rock salt lead(II) telluride (space group Fm-3m, No. 225)
functional: r²SCAN
volume: 35 Å³/atom
observed: volume 33.73 Å³/atom (diffraction)

α-strontium metatantalate
functional: r²SCAN+D3
energy of formation: -3.3 eV/atom

RbCu2VS4 (space group Ama2, No. 40)
functional: revTPSS
lattice constant a: 7.393 Å
lattice constant b: 18.590 Å
lattice constant c: 5.366 Å
observed: a = 7.382, b = 18.187, c = 5.413 Å (293 K, diffraction, on the paper's own axes)

chalcopyrite CuGaTe2 (space group I-42d), on the r2SCAN+rVV10 structure
functional: LC-ωPBE
theoretical band gap: 5.7 eV
observed: band gap 1.24 eV (at about 300 K)

La5Si3 (space group I4/mcm)
functional: optB88-vdW
net moment: 0.0 μB/atom

CeMoO4Cl (space group Pc, No. 7)
functional: r²SCAN+U
energy of formation: -2.7 eV/atom

SrGa2O4 (space group P21/c)
functional: PBE+D3
theoretical band gap: 3.2 eV
observed: SrGa2O4 (phase not stated): optical gap 4.7 eV (optical absorption)

hexagonal YMO (space group P63cm, No. 185)
functional: rev-vdW-DF2
spin moment of Mn: 3.04 μB
observed: ordered moment 2.9 μB (hexagonal, for Mn, 30 K, neutron powder diffraction)

layered perovskite lanthanum dititanate (space group P21, No. 4)
functional: HSE
volume: 13 Å³/atom
observed: volume 12.65 Å³/atom (diffraction)

KIn(TeO3)2 (space group Pnma)
functional: r²SCAN+rVV10, corrected for spin-orbit coupling
theoretical least direct gap: 3.15 eV

KH3Se2O6 (potassium trihydrogen selenite) (space group Pbcn, No. 60)
functional: r²SCAN0
lattice constant a: 16.082 Å
lattice constant b: 6.228 Å
lattice constant c: 6.307 Å

antifluorite sodium selenide (space group Fm-3m, No. 225)
functional: HSEsol
volume: 26 Å³/atom
observed: volume 26.31 Å³/atom (diffraction)

diamond (carbon)
functional: rev-vdW-DF2
isotropic shear modulus: 520 GPa
isotropic Young's modulus: 1117 GPa
isotropic Poisson's ratio: 0.0748
elastic constant C11: 1054 GPa
elastic constant C12: 130 GPa
elastic constant C13: 130 GPa
observed: shear modulus 530 GPa (diamond), Young's modulus 1000 GPa (diamond, 298 K), Poisson's ratio 0.07 (diamond, indenter), C11 1076.4 GPa (cubic, 298 K), C12 125 GPa (diamond, 300 K)

Cr2N (dichromium nitride) (space group P-31m, No. 162)
functional: rVV10
lattice constant a: 4.802 Å
lattice constant c: 4.501 Å
observed: a = 4.76, c = 4.438 Å (hexagonal)

alpha-calcium hydride
functional: BEEF-vdW
lattice constant a: 5.967 Å
lattice constant b: 3.599 Å
lattice constant c: 6.830 Å
observed: a = 5.97, b = 3.602, c = 6.834 Å (150 K, diffraction, on the paper's own axes)

Tl2Cu2SnS4 (space group Ibam, No. 72)
functional: r²SCAN+rVV10
theoretical least direct gap: 0.81 eV

CsCl-type HfCo
functional: GGA-PBE
spin moment of Hf: 0.05 μB
spin moment of Co: 1.06 μB

Cd12Ge17B8O58 (space group P-4, No. 81)
functional: PBE0
theoretical least direct gap: 4.78 eV

Tl3TaS4 (space group I-43m, No. 217)
functional: HSE06+D3
volume: 27 Å³/atom
observed: volume 28.20 Å³/atom (diffraction)

corundum-type vanadium trioxide
functional: B3LYP
lattice constant a: 5.057 Å
lattice constant c: 13.987 Å
observed: a = 4.954, c = 14.008 Å (karelianite)

alpha-MoO3 (space group Pnma), on the r2SCAN+rVV10 structure
functional: HSE06 with spin-orbit coupling
theoretical least direct gap: 4.23 eV
observed: MoO3 (orthorhombic alpha-MoO3, Pnma): smallest direct gap 3.2 eV (nanostructure, diffuse reflectance spectroscopy)

NbS2Cl2 (space group C2/m), on the r2SCAN+rVV10 structure
functional: HISS
theoretical band gap: 2.8 eV
observed: band gap 1.89 eV (single crystal, 298 K, indirect, optical absorption)

L21 Cu2MnAl
functional: DFT-LDA
volume: 12 Å³/atom
observed: volume 13.17 Å³/atom (diffraction)

Ruddlesden-Popper strontium orthotitanate
functional: PBE+D3
energy of formation: -3.1 eV/atom
observed: formation enthalpy -2288 kJ/mol (298 K, Kubaschewski's thermochemical tables)

Hf3Ge2 (space group P4/mbm)
functional: BLYP
volume: 20 Å³/atom

ZrAu2 (space group I4/mmm)
functional: r²SCAN+rVV10
spin moment of Zr: 0.21 μB

CaSiN2 (calcium silicon nitride) (space group Pbca, No. 61), on the r2SCAN structure
functional: CAM-B3LYP
theoretical least direct gap: 7.85 eV
observed: optical gap 4.5 eV (at an unstated temperature, by diffuse reflectance)

InBr (indium(I) bromide) (space group Cmcm, No. 63), on the r2SCAN+rVV10 structure
functional: r²SCAN+rVV10 with independent particles and HSE06's gap
electronic permittivity: 7.40
observed: electronic permittivity 6.5

Mn3Sn (space group P63/mmc)
functional: RPBE
bulk modulus: 75 GPa
observed: bulk modulus 64.5 GPa (hexagonal kagome, antiferromagnetic, single crystal, 300 K, resonant ultrasound spectroscopy)

rutile-type manganese difluoride
functional: r²SCAN0
spin moment of Mn: 4.28 μB
observed: ordered moment 5 μB (rutile, for Mn)

wakefieldite (yttrium orthovanadate)
functional: r²SCANh
lattice constant a: 7.111 Å
lattice constant c: 6.270 Å
observed: a = 7.105, c = 6.29 Å (wakefieldite)

AlB2-type zirconium diboride (space group P6/mmm, No. 191)
functional: revPBE+D3
volume: 10 Å³/atom
observed: volume 10.18 Å³/atom (diffraction)